Q: What does PBE give for Hg3Pb3S2Se4 (P4mm)?
A: The V/N is 26 Å³ per atom.

Q: What does CHGNet 0.3.0 (machine-learned potential) give for cubic ZrPbO3 (Pm-3m) (12 GPa)?
A: The V/N is 14 Å³ per atom.
Measurements on ZrPbO3 (Pbam) at ambient pressure find a volume of 14.27 Å³/atom (100 K, diffraction).

Q: What does PET-OMat-S (machine-learned potential) give for PtCrO2 (C2/m) (remark: doubtful)?
A: The V/N is 12 Å³ per atom.

Q: What does SevenNet-l3i5 (machine-learned potential) give for monoclinic Li2SO4?
A: The V/N is 12 Å³ per atom.
As measured, it has a volume of 11.70 Å³/atom (diffraction).

Task: estimate the PET-OMat-S (machine-learned potential) result for NbHfO4 (P-4m2) (-1% axial strain in the [001] direction).
Answer: V/N 11 Å³ per atom

Task: estimate the PBE result for Re3As2S3 (P-62m).
Answer: V/N 16 Å³ per atom

Task: estimate the PBEsol result for VTaS5 (P2/m) (6 GPa).
Answer: V/N 18 Å³ per atom

Task: estimate the PBEsol result for InSc2YN4 (Cmme).
Answer: V/N 12 Å³ per atom

Task: estimate the SevenNet-l3i5 (machine-learned potential) result for cuprite Cu2O.
Answer: V/N 13 Å³ per atom
In experiments on it, the volume is 12.96 Å³/atom (diffraction).

Task: estimate the PET-OMAD-S (machine-learned potential) result for Mo3Ti2HfN6 (P3m1) (biaxial ε_∥ = +0.8%, (0001) plane).
Answer: V/N 10 Å³ per atom

Q: What does PBE give for orthorhombic CuBa2Tl2O6 (Cmce) (biaxial ε_∥ = -2.4%, (001) plane)?
A: The V/N is 16 Å³ per atom.
Experimentally, unstrained CuBa2Tl2O6 (Cmce) has a volume of 15.87 Å³/atom (diffraction).

Task: estimate the optB88-vdW result for MoNbSe3Te (P3m1).
Answer: V/N 24 Å³ per atom

Q: What does PBE give for InI (Pm-3m)?
A: The V/N is 38 Å³ per atom.
In experiments on InI (Cmcm), the volume is 37.20 Å³/atom (diffraction).

Q: What does PBE give for AlNi6Co (P4/mmm)?
A: The V/N is 11 Å³ per atom.

Q: What does SevenNet-0 (machine-learned potential) give for WVCN (R3m) (-2% axial strain in the [0001] direction)?
A: The V/N is 10 Å³ per atom.

Q: What does PBE give for HfVTi2O8 (P422)?
A: The V/N is 10 Å³ per atom.